Simulation summary

Formula; Space group; System; Method; Remark; Result; observed
LiH; R3m; -4.5% biaxial strain in the (0001) plane, other dimensions held; DFT (r2SCAN); -; "nearest-neighbor distance averaged over all atoms 1.944 Å; shortest Li nearest-neighbour distance 1.935 Å; first-shell Li bond distance (max.) 2.005 Å"; -
MgCu2Ga; P4/mmm; +1.2% shear strain between [100] and [001]; HISS; -; computed band gap 0.00 eV; -
In3As2S; P-3m1; -; hybrid DFT (HSE06); -; bulk modulus 72 GPa; -
CGe2Si7; R3m; -; PET-OMat-S (machine-learned potential); -; volume 19.0 Å^3/atom; -
Zn2SiS4; Fd-3m; -; PET-OMat-S (machine-learned potential); -; volume 18.3 Å^3/atom; -
FeGaSi; F-43m; on the lattice of FeGaGe; hybrid DFT (HSE06); -; "near-EF spin polarization -18.12 %; highest spin moment of any atom 2.224 Bohr magnetons"; -
CsLiMgTe2; I-4m2; -; DFT (PBEsol); -; volume 32.5 Å^3/atom; -
Mg3ZnSe4; Cmmm; -; SevenNet-0 (machine-learned potential); without LO-TO splitting; top zone-centre optical mode 292 cm⁻¹; -
BaZrO3; I4/mcm; -; AM05; -; "average high-frequency dielectric constant 4.909; n∞ (orientational average) 2.216; linear birefringence (e-ray index minus o-ray index) 0.002"; BaZrO3 (Pm-3m): electronic permittivity 4
InGa2Al2P5; I-4m2; on the lattice of InGa2Al2As5; hybrid DFT (HSE06); -; computed Eg (direct) 1.766 eV; -
Cs2InSb; Amm2; -; hybrid DFT (HSE06); -; volume 50.1 Å^3/atom; -
SC16 GaAs; Pa-3; +3% uniaxial strain along [001]; DFT (PBEsol); -; volume 21.1 Å^3/atom; unstrained GaAs (F-43m): volume 22.59 Å³/atom (diffraction)
ordered ScSe0.5Te0.5; R-3m; -; DFT (r2SCAN); -; resistivity–mean free path product in the basal plane 16.95 10⁻¹⁶ Ω m²; -
InSb; P4/nmm; on the lattice of InBi; LDA (VWN); doubtful; "average DOS within approximately ±0.2 eV of the Fermi level 0.323 states/eV per atom; ⟨vF⟩ 4.506 10⁵ m/s"; -
ordered Sn0.25Ge0.125Si0.625; Cmm2; -; hybrid DFT (HSE06); -; computed band gap 0.74 eV; -
NbAs2; C2/m; +0.5% biaxial strain in the (001) plane; DFT (r2SCAN); -; volume 18.3 Å^3/atom; unstrained NbAs2 (C2/m): volume 18.01 Å³/atom (295 K, diffraction)
Ga5Al3N7As; P3m1; -; DFT (LDA); doubtful: it includes the strain energy of another functional's geometry; formation energy from the elements -0.88 eV per atom; -
CuAlSTe; I2_12_12_1; -; TPSSh; -; computed band gap 1.53 eV; -
BeZn4S5; I-4m2; -; SOGGA; -; volume 18.0 Å^3/atom; -
HfMo3Se2Te6; P3m1; -; rVV10; without LO-TO splitting; top zone-centre optical mode 284 cm⁻¹; -
ordered Cd0.25Zn0.75O; Amm2; -; r2SCAN+D3(BJ); -; harmonic average of the effective mass of holes over crystal directions 0.412 mₑ; -
LaTaO4; I4_1/a; +3.6% biaxial strain in the (001) plane; hybrid DFT (HSE06); without LO-TO splitting; top zone-centre optical mode 825 cm⁻¹; unstrained LaTaO4 (P21/c): highest zone-centre phonon 832 cm⁻¹ (polycrystal, 97.5% dense, infrared reflectivity fit)
CdZn3GeO6; R3m; -; hybrid DFT (HSE06); -; formation energy from the elements -1.26 eV per atom; -
TiCr3; Immm; -; RPA@r2SCAN; -; formation energy from the elements 0.03 eV per atom; -
Ta3Ga; Pm-3n; -; PET-OMAD-S (machine-learned potential); -; formation energy from the elements -0.14 eV per atom; -
PbSnS2; P4/mmm; -; DFT (PBEsol); without LO-TO splitting; top zone-centre optical mode 134 cm⁻¹; -
LaYIrPd; F-43m; -; rVV10; -; "average DOS within approximately ±0.2 eV of the Fermi level 0.612 states/eV per atom; ⟨vF⟩ 5.372 10⁵ m/s"; -
HfTi2IrAu2Al3; Amm2; -; SevenNet-0 (machine-learned potential); -; wavenumber of the lowest-lying optical phonon at the Brillouin zone centre (negative if imaginary) 57.87 cm⁻¹; -
Sb4BNAs4; I-4; -; DFT (r2SCAN); doubtful: the gap is so narrow that the bands may be crossed or inverted; computed Eg (direct) 0.750 eV; -
ordered Ni2Ga0.5Al0.5Sn; Pmmm; -; DFT (r2SCAN); -; "average DOS within approximately ±0.2 eV of the Fermi level 0.289 states/eV per atom; shear modulus (VRH average) 44.11 GPa; isotropic Young's modulus in the Voigt–Reuss–Hill (VRH) scheme 120.4 GPa; Voigt-Reuss-Hill Poisson ratio ν_VRH 0.364; aggregate compressional wave velocity VP 4.891 km s⁻¹; polycrystalline transverse sound velocity 2.260 km s⁻¹"; -
ScBiSbInO6; R3; at 8 GPa; DFT (PBEsol); -; volume 12.9 Å^3/atom; -
Y2O2Se; P-3m1; -; DFT (PBEsol); without LO-TO splitting; top zone-centre optical mode 455 cm⁻¹; -